Q: What does r²SCAN give for the (110) surface of V (Im-3m) (16.7 Å film) (remark: doubtful: it includes the strain energy of another functional's geometry)?
A: The surface energy γ is 2.6 J/m^2.
In experiments on V (bcc, Im-3m), the mean surface energy is 2.5 J/m².

Task: estimate the PET-OMAD-S (machine-learned potential) result for an Ag-on-In substitution in PtInGa intermetallic (F-43m, no. 216) (sublattice concentration 1/8).
Answer: substitutional energy 1.1 eV

Task: estimate the PBEsol result for Ga2AlInAs2BiSb (Pm, no. 6).
Answer: unit-cell edge length a 7.406 angstrom, unit-cell edge length b 4.275 angstrom and c-axis lattice parameter 7.416 angstrom

Q: What does PET-OMat-S (machine-learned potential) give for a (001)-oriented FeSi-type ruthenium monosilicide surface (P2_13, no. 198) (7.1 Å thick layer)?
A: The surface energy γ is 2.1 J/m^2.

Q: What does r²SCAN give for an In-on-Al substitution in gallium aluminum arsenide (GaAl2As3) (Cm, no. 8) (sublattice concentration 1/10)?
A: The unit-cell edge length a is 6.981 angstrom, the unit-cell edge length b is 12.10 angstrom, the c-axis lattice parameter is 4.031 angstrom, the doped-site bond distance d_avg, averaged over the 4 nearest neighbours is 2.607 angstrom and the relative change in volume per atom is 1.415 %.

Q: What does PBEsol give for a (100)-oriented surface of TaMo intermetallic (Cmmm, no. 65) (6.4 Å thick layer)?
A: The density of states within about 0.2 eV of the Fermi energy is 1.773 states/eV per atom.

Q: What does BLYP give for a (11-20)-oriented surface of NaYS2 (sodium yttrium sulfide) (R-3m, no. 166) (4.0 Å thick layer) (remark: doubtful: it includes the strain energy of another functional's geometry)?
A: The surface energy γ is 0.6 J/m^2.

Task: estimate the LDA result for a Te-on-S substitution in greenockite (cadmium sulfide) (sublattice concentration 1/24) (remark: doubtful: it includes the strain energy of another functional's geometry).
Answer: substitutional energy 0.8 eV

Q: What does WC give for the (001) surface of K (Im-3m) (5.2 Å film) (remark: doubtful)?
A: The density of states within about 0.2 eV of the Fermi energy is 0.881 states/eV per atom.

Task: estimate the PBE result for In5P4As (R3m, no. 160).
Answer: lowest zone-centre optic mode frequency (negative when imaginary) 34.82 cm^-1

Task: estimate the PBEsol result for gallium niobium selenide (GaNb4Se8) (F-43m, no. 216).
Answer: atomic volume 21 Å³/atom
Measurements on it find a volume of 21.76 Å³/atom (diffraction).

Task: estimate the PBEsol+D3 result for a (11-20)-oriented surface of InN (indium nitride) (7.2 Å thick layer).
Answer: ionization potential (IP) 5.3 eV